First-principles data

formula & space group & theory & remark & result & experiment \\
\hline
NdAlO3 & R-3c & PET-OMat-S (machine-learned potential) & - & G_VRH 118.9 GPa; aggregate Young's modulus Y (VRH) 294.1 GPa; C11 355.1 GPa; C12 118.6 GPa; C13 88.85 GPa; C33 374.3 GPa & - \\
K2WO4 & Fd-3m, No. 227 & PET-OMat-S (machine-learned potential) & - & G_VRH 16.74 GPa; aggregate Young's modulus Y (VRH) 43.64 GPa; C11 68.94 GPa; C12 20.93 GPa; C44 13.11 GPa & - \\
W3ReO12 & P4/mmm, No. 123 & SevenNet-l3i5 (machine-learned potential) & - & G_VRH 114.3 GPa; aggregate Young's modulus Y (VRH) 293.2 GPa; C11 587.5 GPa; C12 42.25 GPa; C13 40.17 GPa; C33 603.9 GPa & - \\
Janus SnSSe & - & SevenNet-l3i5+D3(BJ) (machine-learned potential) & - & G_VRH 16.79 GPa; aggregate Young's modulus Y (VRH) 42.89 GPa; C11 96.67 GPa; C12 38.39 GPa; C13 13.78 GPa; C33 27.92 GPa & - \\
MoN2 & P63/mmc, No. 194 & r²SCAN & - & G_VRH 216.7 GPa; aggregate Young's modulus Y (VRH) 539.0 GPa; C11 545.8 GPa; C12 191.8 GPa; C13 196.6 GPa & - \\
MgCdGe2O6 & R3, No. 146 & PET-OMAD-S (machine-learned potential) & - & G_VRH 73.02 GPa; aggregate Young's modulus Y (VRH) 190.7 GPa; C11 326.6 GPa; C12 142.9 GPa; C13 85.08 GPa; C33 232.8 GPa & - \\
BiSb & Fm-3m, No. 225 & MACE-MPA-0 (machine-learned potential) & - & G_VRH 20.62 GPa; aggregate Young's modulus Y (VRH) 53.64 GPa; energy relative to the P21/m phase 18.86 meV/atom & - \\
wurtzite ZnSe & P63mc, No. 186 & PBE+D3(BJ) & - & G_VRH 26.76 GPa; aggregate Young's modulus Y (VRH) 70.30 GPa; C11 100.9 GPa; C12 49.47 GPa; C13 35.55 GPa & ZnSe (F-43m): shear modulus 29.1 GPa; ZnSe (zincblende, F-43m): Young's modulus 67 GPa \\
InGa2P3 & P63mc & SevenNet-l3i5 (machine-learned potential) & - & G_VRH 34.54 GPa; aggregate Young's modulus Y (VRH) 87.59 GPa; C11 108.2 GPa; C12 37.59 GPa; C13 35.54 GPa; C33 134.9 GPa & - \\
In2PSb & P-4m2, No. 115 & GGA-PBE & doubtful & G_VRH 22.10 GPa; aggregate Young's modulus Y (VRH) 57.08 GPa; C11 76.84 GPa; C12 25.38 GPa; C13 34.69 GPa; C33 68.06 GPa & - \\
2H-GaP & - & GFN1-xTB (tight binding) & - & G_VRH 38.60 GPa; aggregate Young's modulus Y (VRH) 97.64 GPa; C11 125.1 GPa; C12 47.26 GPa; C13 32.74 GPa; C33 146.6 GPa & GaP (F-43m): shear modulus 56.5 GPa, Young's modulus 140 GPa \\
MgGdFe4 & F-43m, No. 216 & PET-OMat-S (machine-learned potential) & not the ground state & G_VRH 47.46 GPa; aggregate Young's modulus Y (VRH) 111.8 GPa; C11 110.5 GPa; C12 31.39 GPa; C44 53.59 GPa; Poisson's ratio (Hill) 0.177 & - \\
Cd3SeTe2 & Imm2 & LDA & - & G_VRH 14.75 GPa; aggregate Young's modulus Y (VRH) 40.28 GPa; Poisson's ratio (Hill) 0.365; longitudinal wave speed c_L in a polycrystal 3.429 km/s; transverse sound velocity v_t of the polycrystalline aggregate 1.580 km/s & - \\
CdMnO2 & C2/m, No. 12 & GGA-PBE & - & G_VRH 40.88 GPa; aggregate Young's modulus Y (VRH) 111.5 GPa; maximum atom-resolved spin moment 4.360 μ_B; Poisson's ratio (Hill) 0.363; longitudinal wave speed c_L in a polycrystal 5.333 km/s; transverse sound velocity v_t of the polycrystalline aggregate 2.470 km/s & - \\
Ni4NbGe3 & Pm, No. 6 & PET-OMat-S (machine-learned potential) & - & G_VRH 32.93 GPa; aggregate Young's modulus Y (VRH) 91.72 GPa & - \\
CdSn3Te4 & Pm-3m, No. 221 & PET-OMat-S (machine-learned potential) & - & G_VRH 21.00 GPa; aggregate Young's modulus Y (VRH) 53.55 GPa; C11 94.60 GPa; C12 12.17 GPa; C44 12.89 GPa; highest Γ-point phonon frequency of the simulation cell 120.2 cm^-1 & - \\
AlCu & P4/mmm, No. 123 & PET-OMat-S (machine-learned potential) & doubtful: it relaxed to a cell whose proportions differ from the given one's by over 8% & G_VRH 38.34 GPa; aggregate Young's modulus Y (VRH) 103.2 GPa; C11 163.3 GPa; C12 99.22 GPa; C13 94.42 GPa; C33 119.5 GPa & AlCu (C2/m): Young's modulus 155 GPa \\
Al4P3N & P-43m, No. 215 & PBE+D3 & - & G_VRH 57.08 GPa; aggregate Young's modulus Y (VRH) 144.5 GPa; C11 155.4 GPa; C12 76.59 GPa; C44 73.19 GPa & - \\
Pb2ZrSnO6 & P4/mmm, No. 123 & GGA-PBE & - & G_VRH 77.88 GPa; aggregate Young's modulus Y (VRH) 199.6 GPa; C11 256.5 GPa; C12 115.8 GPa; C13 89.40 GPa & - \\
MgCd3Te4 & P3m1 & GGA-PBE & - & G_VRH 12.61 GPa; aggregate Young's modulus Y (VRH) 33.77 GPa; C11 52.83 GPa; C12 28.49 GPa; C13 22.63 GPa & - \\
PbGe2Te2Se & P1, No. 1 & PET-OMat-S (machine-learned potential) & - & G_VRH 15.30 GPa; aggregate Young's modulus Y (VRH) 39.15 GPa; Poisson's ratio (Hill) 0.280; longitudinal wave speed c_L in a polycrystal 2.807 km/s; transverse sound velocity v_t of the polycrystalline aggregate 1.553 km/s; Θ_D (elastic) 165.8 K & - \\
Ge4SSe3 & P4/mmm, No. 123 & PET-OMAD-S (machine-learned potential) & - & G_VRH 31.58 GPa; aggregate Young's modulus Y (VRH) 81.35 GPa; C11 105.9 GPa; C12 71.27 GPa; C13 13.63 GPa; C33 166.7 GPa & - \\
MnFe2Ni9 & P4/mmm, No. 123 & MEAM (force field) & - & G_VRH 85.92 GPa; aggregate Young's modulus Y (VRH) 222.8 GPa; C11 266.8 GPa; C12 139.6 GPa; C13 139.7 GPa; C33 269.8 GPa & - \\
Pt3NiGe2Si2 & Pm, No. 6 & SevenNet-0 (machine-learned potential) & - & G_VRH 25.41 GPa; aggregate Young's modulus Y (VRH) 72.12 GPa & - \\
LiBaH3 & Pm-3m & GGA-PBEsol & - & G_VRH 43.22 GPa; aggregate Young's modulus Y (VRH) 96.36 GPa; C11 95.40 GPa; C12 14.85 GPa; C44 45.29 GPa & - \\
H2CdTiO4 & Pm, No. 6 & MACE-MPA-0 (machine-learned potential) & - & G_VRH 48.09 GPa; aggregate Young's modulus Y (VRH) 123.2 GPa; Poisson's ratio (Hill) 0.281; longitudinal wave speed c_L in a polycrystal 5.792 km/s; transverse sound velocity v_t of the polycrystalline aggregate 3.198 km/s; Θ_D (elastic) 492.6 K & - \\
HgZnS2 & R3m, No. 160 & MACE-MPA-0+D3(BJ) (machine-learned potential) & - & G_VRH 20.38 GPa; aggregate Young's modulus Y (VRH) 55.38 GPa; C11 95.57 GPa; C12 48.01 GPa; C13 45.34 GPa; C33 121.0 GPa & - \\
AgIrCo2 & P4/mmm, No. 123 & PET-OMat-S (machine-learned potential) & - & G_VRH 68.72 GPa; aggregate Young's modulus Y (VRH) 182.3 GPa; C11 246.2 GPa; C12 132.4 GPa; C13 153.0 GPa; C33 210.0 GPa & - \\
TaMoN2 & P-3m1, No. 164 & MACE-MPA-0 (machine-learned potential) & - & G_VRH 160.9 GPa; aggregate Young's modulus Y (VRH) 422.6 GPa; C11 587.2 GPa; C12 272.2 GPa; C13 244.7 GPa; C33 710.9 GPa & - \\
MgZn4O5 & R3m & MACE-MPA-0 (machine-learned potential) & - & G_VRH 43.23 GPa; aggregate Young's modulus Y (VRH) 116.5 GPa; C11 202.6 GPa; C12 97.64 GPa; C13 81.87 GPa; C33 214.8 GPa & - \\
MgGeN2 & R3m, No. 160 & GGA-PBE & - & G_VRH 68.50 GPa; aggregate Young's modulus Y (VRH) 174.5 GPa; C11 243.5 GPa; C12 85.73 GPa; C13 52.66 GPa; C33 286.1 GPa & - \\
InGaBi2 & R-3m & PET-MAD-S 1.6 (machine-learned potential) & - & G_VRH 16.16 GPa; aggregate Young's modulus Y (VRH) 43.32 GPa; C11 66.29 GPa; C12 30.44 GPa; C13 39.78 GPa; C33 55.09 GPa & - \\